trigonal Ba2SH2 (P-3m1, #164), at 4.5 GPa | SevenNet-0 (machine-learned potential) | volume: 23.4 Å^3/atom
orthorhombic ordered PbSe0.5Te0.5 (Pmm2, #25), +0.8% uniaxial strain along [010] | PBEsol | volume: 31.5 Å^3/atom
orthorhombic Al2GaScN4 (Pmm2, #25), +3% biaxial strain in the (001) plane | PET-OMat-S (machine-learned potential) | volume: 12.1 Å^3/atom
tetragonal ordered AgI0.5Cl0.5 (P4/mmm, #123) | PET-OMat-S (machine-learned potential) | volume: 25.8 Å^3/atom
VWCN (P3m1), -0.8% uniaxial strain along [11-20] | r2SCAN | volume: 9.5 Å^3/atom
triclinic SnCu2BeSeS3 (P1, #1), at 10 GPa | PET-MAD-S 1.6 (machine-learned potential) | volume: 17.2 Å^3/atom
monoclinic ordered InSb0.6As0.4 (C2, #5) | r²SCAN+SOC | volume: 32.4 Å^3/atom
cubic Ru2HfSi (Fm-3m, #225) | PET-OMAD-S (machine-learned potential) | volume: 14.3 Å^3/atom
monoclinic Zn5MgS2Se4 (Cm, #8), -0.5% uniaxial strain along [001] | PBEsol | volume: 21.8 Å^3/atom
rhombohedral BiFrBr6 (R-3, #148), +0.75% biaxial strain in the (11-20) plane | PBE0-1/3+SOC | volume: 40.6 Å^3/atom
orthorhombic NbTa2C3 (Immm, #71) | MACE-MPA-0 (machine-learned potential) | volume: 11.3 Å^3/atom
BeZn3Hg2S5Se (Cm) | PET-MAD-S 1.6 (machine-learned potential) | volume: 21.1 Å^3/atom
trigonal AlGa2AsSb2 (P3m1, #156) | r2SCAN | volume: 27.0 Å^3/atom
Nb5Ge (P2/m) | PBEsol | volume: 17.0 Å^3/atom
monoclinic Ga2ZnS2Te2 (C2, #5) | PET-OMAD-S+D3(BJ) (machine-learned potential) | volume: 24.0 Å^3/atom
tetragonal NiRuMo2 (P4/mmm, #123) | LDA | volume: 13.3 Å^3/atom
trigonal Sn2Ir2Cd (P-3m1, #164), +1% biaxial strain in the (0001) plane | SCAN | volume: 19.1 Å^3/atom
ScPt2In (P4/mmm) | HSE06 | volume: 17.6 Å^3/atom
monoclinic Be2Si2PSb3 (C2, #5) | PBEsol0+SOC | volume: 21.7 Å^3/atom
D022 Pt3V, -0.75% uniaxial strain along [110] | PET-OMat-S (machine-learned potential) | volume: 14.9 Å^3/atom; vs observed: unstrained Pt3V (I4/mmm): volume 14.58 Å³/atom (diffraction)
monoclinic Na2SbInTe4 (P2/m, #10) | r2SCAN | volume: 31.0 Å^3/atom
tetragonal NaLaOTe (P4/nmm, #129) | BEEF-vdW | volume: 24.6 Å^3/atom
Tl4Bi (P-3m1) | HISS | volume: 30.2 Å^3/atom
Ag2MgSnCl6 (R3) | WC | volume: 24.2 Å^3/atom
CeC2 (I4/mmm) | r2SCAN | volume: 14.9 Å^3/atom; vs observed: volume 16.21 Å³/atom (diffraction)
hexagonal In3Pd2Mg (P6/mmm, #191) | HSE06 | volume: 21.3 Å^3/atom
WPd3 (I4/mmm), +1% uniaxial strain along [110] | PET-OMAD-S (machine-learned potential) | volume: 14.6 Å^3/atom
Sr6Te5Se (C2/m) | HSE06 | volume: 36.4 Å^3/atom
tetragonal CuRh2Si2 (P4/mbm, #127) | HISS | volume: 12.8 Å^3/atom
SnSi7 (P-4m2) | TPSS | volume: 21.9 Å^3/atom
rhombohedral GaN (gallium nitride) (R3m, #160), -1.6% biaxial strain in the (0001) plane | r2SCAN | volume: 11.1 Å^3/atom; vs observed: unstrained GaN (P63mc): volume 11.52 Å³/atom (diffraction)
AlBN2 (Pmn21), -1% biaxial strain in the (001) plane | BEEF-vdW | volume: 8.1 Å^3/atom